DFT results

DFT-r2SCAN predicts that rhombohedral KNaSr$_{2}$Cl$_{6}$ in R3 (uniaxial [11$\bar{2}$0] strain of +2.25%) has a calculated smallest direct gap of 5.970 eV.
DFT-HSE06 predicts that rhombohedral Mg$_{2}$Zn$_{3}$S$_{2}$Te$_{3}$ in R3m has a calculated smallest direct gap of 1.627 eV.
DFT (LDA) predicts that Y3NbO7 in Pnma (on the lattice of La3NbO7) has a calculated smallest direct gap of 2.885 eV.
PBEsol+D3(BJ) predicts that In2Al2STe3 in P3m1 (-1% biaxial strain in the (0001) plane) has a calculated smallest direct gap of 0.618 eV.
DFT-HSE06 predicts that a two-dimensional (2D) nanosheet of ordered SnSe$_{0.5}$Te$_{0.5}$ has a calculated smallest direct gap of 0.906 eV.
r2SCAN+D3(BJ) predicts that C10H12As2O4 in P-1 has a calculated smallest direct gap of 4.133 eV.
PBEsol+D3 gives monoclinic LiAlSiGeO$_{6}$ in P2 ((010)-plane biaxial strain: -0.5%) a calculated smallest direct gap of 4.570 eV.
TPSSh predicts that orthorhombic Rb$_{4}$AgI$_{5}$ in Immm (in the Rb$_{4}$KI$_{5}$ lattice) has a calculated smallest direct gap of 3.150 eV.
DFT-HSE06 predicts that trigonal W$_{2}$MoSe$_{2}$Te$_{4}$ in P3m1 has a calculated smallest direct gap of 0.455 eV.
Experimentally, WO3 (P21/c) has a smallest direct gap of 3.5 eV (direct optical gap, photoelectrochemical). DFT-HSE06 predicts that monoclinic tungsten trioxide in P2$_{1}$/c has a calculated smallest direct gap of 2.692 eV.
DFT-PBEsol gives Ba2MgSeO6 in Fm-3m a calculated smallest direct gap of 0.846 eV.
In the lab, unstrained SiC (3C, F-43m) shows a smallest direct gap of 6.0 eV (298 K). DFT-HSE06 gives trigonal silicon carbide (SiC) in P3m1 (uniaxial [1$\bar{1}$00] strain of +2%) a calculated smallest direct gap of 3.810 eV, a median energy of the optical transitions of 8.785 eV, an energy relative to the unstrained cell of 6.230 meV/atom and a uniaxial stress, positive in tension of 9.772 GPa.
DFT-r2SCAN gives tetragonal ordered Cd$_{0.8}$Zn$_{0.2}$S in I$\bar{4}$m2 ((001)-plane biaxial strain: -0.8%) a calculated smallest direct gap of 1.643 eV.
TASK predicts that C7H10O5 in P1 (at 1 GPa) has a calculated smallest direct gap of 5.921 eV.
DFT-HSE06 predicts that tetragonal NaLiWO$_{4}$ in I$\bar{4}$ has a calculated smallest direct gap of 6.801 eV.
In the lab, BiSeI (Pnma) shows a smallest direct gap of 1.39 eV (film, room-temperature photoluminescence peak). HSE06+D3(BJ) predicts that monoclinic bismuth selenoiodide (BiSeI) in P2$_{1}$/m ((100)-plane biaxial strain: -1%) has a calculated smallest direct gap of 2.137 eV.
r2SCAN+D3(BJ) predicts that monoclinic ruthenium tetroxide (RuO$_{4}$) in C2/c (uniaxial [100] strain of +0.75%) has a calculated smallest direct gap of 2.655 eV.
N12-SX gives tetragonal Sr$_{2}$SiPtO$_{6}$ in I4/m (in the Sr$_{2}$TiPtO$_{6}$ lattice) a calculated smallest direct gap of 1.706 eV.
r2SCAN0 gives orthorhombic Ga$_{2}$TaSbO$_{8}$ in Cmmm a calculated smallest direct gap of 4.667 eV.
HSE06@PBE predicts that trigonal MgZn$_{5}$S$_{3}$Te$_{3}$ in P3m1 (+1.5% axial strain along [11$\bar{2}$0] at fixed cross-section) has a calculated smallest direct gap of 1.257 eV.
DFT-HSE06 predicts that monoclinic BaMg$_{2}$Si$_{2}$O$_{7}$ in C2/c ((001)-plane biaxial strain: +4.5%) (remark: doubtful) has a calculated smallest direct gap of 6.106 eV, an energy relative to the unstrained cell of 4.244 meV/atom and a mean in-plane stress, positive in tension of 1.342 GPa.
DFT-r2SCAN gives BaCa3S4 in P4/mmm a calculated smallest direct gap of 2.597 eV.
DD-RSH-CAM gives K2Li2HfS4 in C2/m a calculated smallest direct gap of 3.213 eV.
DFT-HSE06 predicts that monoclinic SbIn$_{3}$S$_{4}$Te$_{2}$ in Cm (uniaxial [001] strain of +1.6%) has a calculated smallest direct gap of 2.342 eV.